Simulation summary

At the DFT-HSE06 level, AgZnGaTe3(010) surface in Cm (10.8 Å film) shows a calculated smallest direct gap of 2.065 eV.

At the DFT-PBEsol level, CsRbTlSb in Imm2 (remark: doubtful: the gap is so narrow that the bands may be crossed or inverted) shows a calculated smallest direct gap of 0.725 eV.

According to DFT (LDA), NaAuO2(100) surface in Cmcm (5.4 Å film) has a calculated smallest direct gap of 0.651 eV.

According to sX-LDA, CsBr2 in I4/mmm has a calculated smallest direct gap of 2.969 eV.

At the DFT-HSE06 level, ordered Rb2Se0.5Te0.5 in R-3m shows a calculated smallest direct gap of 2.657 eV.

According to DFT-HSE06, LaVO4(001) surface in I41/a (5.9 Å film) has a calculated smallest direct gap of 5.009 eV.

At the vdW-DF3-opt1 level, a (100)-oriented slab of Pb4CdTe5 (about 8 Å thick ({322} on the underlying cubic axes), with S for the outermost Te) shows a calculated smallest direct gap of 0.580 eV.

At the DFT-HSE06 level, BiInO3(001) surface in Pnma (5.6 Å film) shows a calculated smallest direct gap of 3.718 eV.

At the DFT-HSE06 level, NaLiSeO4(100) surface in I-4 (5.3 Å film) shows a calculated smallest direct gap of 6.189 eV.

At the DFT-HSE06 level, half-Heusler TiIrAs(110) surface (6.2 Å film) shows a calculated smallest direct gap of 0.269 eV.

According to DFT-HSE06, NaBeP(11-20) surface in P-6m2 (14.6 Å film) has a calculated smallest direct gap of 1.827 eV.

At the DFT (LDA) level, wurtzite CdO(10-10) surface (12.6 Å film) shows a calculated smallest direct gap of 0.231 eV. In the lab, CdO (Fm-3m) shows a smallest direct gap of 2.22 eV (polycrystal, optical, degenerate n-type, annealed at 800 C, Burstein shifted, photocurrent spectroscopy).

According to HISS, MgAgCl3 in P21/m has a calculated smallest direct gap of 5.049 eV and an orientationally averaged effective hole mass (harmonic average) of 1.800 m_0.

At the DFT-r2SCAN level, MgCdSSe in Pm shows a calculated smallest direct gap of 2.097 eV.

At the HSEsol level, an ultrathin sheet of In2S2Se in R-3m (2 layers) (remark: doubtful: the cells may differ in a second way, such as a distortion that only some of them made, so their differences needn't come from the stated change) shows a calculated smallest direct gap of 1.917 eV and an orientationally averaged effective hole mass (harmonic average) of 0.465 m_0.

At the sX-LDA level, Rb2LiAlF6(11-20) surface in P-3m1 (11.7 Å film) shows a calculated smallest direct gap of 8.007 eV.

At the HISS level, CdI2 in R-3m shows a calculated smallest direct gap of 3.837 eV and an orientationally averaged effective hole mass (harmonic average) of 0.844 m_0. Measurements on CdI2 (P63mc) find a smallest direct gap of 3.8 eV (at an unstated temperature, by optical reflectivity, on a single crystal).

At the DFT-HSE06 level, BaYNO(110) surface in Pca21 (10.9 Å film) shows a calculated smallest direct gap of 1.777 eV.

According to HSE12s, an ultrathin sheet of Hf2ZrTiSe8 in C2/m (2 layers) has a calculated smallest direct gap of 0.822 eV.

According to DFT-HSE06, AgSbS2(010) surface in Pnma (9.6 Å film) has a calculated smallest direct gap of 2.406 eV. Measurements on bulk AgSbS2 (miargyrite, monoclinic, Cc) find a band gap of 1.72 eV (powder, diffuse reflectance spectroscopy).

At the DFT-r2SCAN level, Rb3BAs2(110) surface in C2/c (6.5 Å film) shows a calculated smallest direct gap of 1.566 eV.

According to DFT-HSE06, GeSi5(100) surface in Pmn21 (7.7 Å film, hydrogen-capped) has a calculated smallest direct gap of 1.821 eV and a surface formation energy with respect to the bulk and H2 molecules of 0.139 J m⁻².

According to HISS, Na2PtSe2 in Cmc21 has a calculated smallest direct gap of 2.931 eV.

At the HISS+SOC level, Ba2SnTe3(11-20) surface in P-3m1 (9.5 Å film) shows a calculated smallest direct gap of 2.086 eV.